Q: What does r²SCAN+rVV10 give for SrCa2SnS4 (space group P2/m)?
A: The volume is 24.5 Å3/atom.

Q: What does r²SCAN+U give for Ba4CoTa10O30 (space group Imm2)?
A: The volume is 13.4 Å3/atom.

Q: What does r²SCAN give for LaMg3Rh (space group P21/m)?
A: The volume is 23.3 Å3/atom.

Task: estimate the r²SCAN+rVV10 result for BF3 (space group P21/c).
Answer: volume 12.5 Å3/atom
In experiments on BF3 (P-1), the volume is 14.54 Å³/atom (diffraction).

Task: estimate the r²SCAN result for Li14Mn2S9 (space group P-3).
Answer: volume 16.9 Å3/atom

Task: estimate the r²SCAN+rVV10 result for Ca2In3Bi3 (space group Pmmm).
Answer: volume 28.2 Å3/atom

Task: estimate the r²SCAN+rVV10 result for C18H22N2O4 (space group P-1).
Answer: volume 8.4 Å3/atom
Experimentally, C18H22N2O4 (P-1) has a volume of 9.14 Å³/atom (293 K, diffraction).

Q: What does r²SCAN+rVV10 give for La2Tc2Cl (space group P63/mmc)?
A: The volume is 25.2 Å3/atom.

Q: What does r²SCAN give for Pd8TeSe2 (space group C2/m)?
A: The volume is 16.8 Å3/atom.

Q: What does r²SCAN give for Fr3Pb4F12 (space group Im-3m)?
A: The volume is 22.8 Å3/atom.

Task: estimate the r²SCAN result for Rb3AuGe4 (space group Pmmn).
Answer: volume 33.3 Å3/atom
In experiments on Rb3AuGe4 (Pmmn), the volume is 32.68 Å³/atom (diffraction).

Task: estimate the r²SCAN result for Cr5RuRh6 (space group Immm).
Answer: volume 13.6 Å3/atom